DFT results

With LC-ωPBE, we obtain for ZnPbP2 (space group P-4m2) (on the lattice of ZnSnP2) (remark: doubtful) a calculated smallest direct gap of 4.856 eV.

With HSE06, we obtain for silicon carbide (SiC) (space group Imm2) (+3% biaxial strain parallel to (001), zero out-of-plane strain) a calculated smallest direct gap of 2.425 eV. In experiments on unstrained SiC (cubic, F-43m), the smallest direct gap is 6.0 eV (300 K).

Calculations on TaCuAg2Te4 (space group P-42m) with B1WC yield a calculated smallest direct gap of 2.406 eV.

With GW (G₀W₀@r2SCAN), we obtain for Tl$_2$HfBr$_2$I$_4$ (space group C2/m) a calculated smallest direct gap of 3.789 eV.

Calculations on RaAlInTe4 (space group I222) (+2.4% uniaxial strain along [100], other dimensions held) with HSEsol yield a calculated smallest direct gap of 2.179 eV.

With HSE06, we obtain for CsY$_2$TlSe$_4$ (space group P$\bar{6}$m2) (uniaxial strain ε = +1% along [0001]) a calculated smallest direct gap of 3.026 eV.

With HISS, we obtain for ZnHg$_2$Te$_3$ (space group I$\bar{4}$m2) a calculated smallest direct gap of 0.843 eV.

Calculations on SrMg$_2$TeO$_6$ (space group R$\bar{3}$) (pressurized to 2.5 GPa) with GW (G₀W₀@HSE06) yield a calculated smallest direct gap of 6.846 eV.

Calculations on ZrTiN2O (space group C2/m) with HISS+SOC yield a calculated smallest direct gap of 2.391 eV.

Calculations on Y2AlN3 (space group Immm) (+0.8% biaxial strain in the (010) plane) with r2SCAN+D3(BJ)-ATM yield a calculated smallest direct gap of 1.571 eV.

With LDA, we obtain for LaTaO4 (space group Cmc21) a calculated smallest direct gap of 3.274 eV.

Calculations on RbKMgH$_4$ (space group I4mm) (pressurized to 20 GPa) with HSE06 yield a calculated smallest direct gap of 4.922 eV.

With HSE06, we obtain for AgPbIrH$_6$ (space group P3m1) a calculated smallest direct gap of 3.293 eV.

With HSE06, we obtain for In2AlP2Sb (space group Cm) a calculated smallest direct gap of 1.124 eV.

Calculations on scandium niobate (ScNbO$_4$) (space group F$\bar{4}$3m) with DD-r2SCANH yield a calculated smallest direct gap of 8.779 eV. Measurements on ScNbO4 (monoclinic wolframite-type, P2/c) find a band gap of 4.8 eV (powder, UV-vis diffuse reflectance).

Calculations on ordered CsSi$_{0.5}$Ge$_{0.5}$H$_3$ (space group Pm) with PBEsol+D3 yield a calculated smallest direct gap of 2.137 eV.

Calculations on bismuth(III) sulfide (Bi$_2$S$_3$) (space group R$\bar{3}$m) with MN12-SX yield a calculated smallest direct gap of 1.600 eV. Experimentally, Bi2S3 (Pnma) has a smallest direct gap of 1.7 eV (electrodeposited film).

With HSE06, we obtain for ordered LiSrP$_{0.5}$As$_{0.5}$ (space group P$\bar{6}$m2) a calculated smallest direct gap of 2.033 eV.

Calculations on lithium aluminum selenide (space group P-3m1) (at the lattice parameters of LiAlS2) with HSE06 yield a calculated smallest direct gap of 3.701 eV. Experimentally, unstrained LiAlSe2 (Pna21) has a band gap of 3.6 eV (powder, optical band gap).

Calculations on AlHfTaO$_6$ (space group P4$_2$nm) with HSE06 yield a calculated smallest direct gap of 4.485 eV.

With HSE06, we obtain for ordered Cd$_{0.5}$Hg$_{0.25}$Mg$_{0.25}$S (space group Pmm2) a calculated smallest direct gap of 1.973 eV.

With HSE06, we obtain for ordered In$_{0.25}$Ga$_{0.25}$Al$_{0.5}$N (space group Pmm2) a calculated smallest direct gap of 3.009 eV.

Calculations on ordered InSe$_{0.75}$S$_{0.25}$ (space group R3m) (pressurized to 0.5 GPa) with r2SCAN+D3(BJ) yield a calculated smallest direct gap of 0.904 eV.

Calculations on LiYSe$_2$ (space group P3m1) with WC yield a calculated smallest direct gap of 2.688 eV.

Calculations on Li$_2$MgGeTe$_4$ (space group I$\bar{4}$) (-1% (001) biaxial strain) with HLE17 yield a calculated smallest direct gap of 1.670 eV.

Calculations on Li$_2$GeSSe$_2$ (space group Cmc2$_1$) with evGW0@r2SCAN yield a calculated smallest direct gap of 3.967 eV.

Calculations on lead metastannate (PbSnO$_3$) (space group Cmcm) with HSE06 yield a calculated smallest direct gap of 3.388 eV. In the lab, PbSnO3 (Fd-3m) shows a band gap of 2.8 eV (powder, UV-vis diffuse reflectance).

Calculations on BaSrMo2O8 (space group Pm) (-1.6% biaxial strain in the (100) plane) with DSH yield a calculated smallest direct gap of 7.654 eV. As measured, BaSrMo2O8 (alloy, I41/a) has a band gap of 4.71 eV (nanostructure, UV-visible absorption).

Calculations on gallium(III) oxide (Ga$_2$O$_3$) (space group R$\bar{3}$) (pressurized to 3 GPa) with HSE06 yield a calculated smallest direct gap of 4.993 eV. In experiments on Ga2O3 (β, C2/m) at ambient pressure, the smallest direct gap is 4.9 eV (ARPES).

With LDA, we obtain for B$_2$Al$_4$P$_3$As$_3$ (space group P3m1) a calculated smallest direct gap of 0.341 eV.

With GW (G₀W₀@r2SCAN), we obtain for SrCaNCl (space group P63mc) a calculated smallest direct gap of 3.733 eV.

Calculations on Au3AsS4 (space group Pmn21) with r2SCANh+SOC (remark: doubtful) yield a calculated smallest direct gap of 0.477 eV.